Computed values

Crystal & Symmetry & System & measured & Theory & Theoretical widest gap near the Fermi level [eV] & Theoretical gap between filled and empty levels [eV] & Net spin moment of the cell [μB] & Largest spin moment on one atom [μB] \\
\hline
Ba2In2O5 & C2/m & Mg substituting for In, 1 in 8 & Ba2In2O5 (Ima2): optical gap = 2.94 eV (at an unstated temperature, by diffuse reflectance spectroscopy, on a polycrystal) & HISS & 2.797 & 2.797 & 1 & 0.830 \\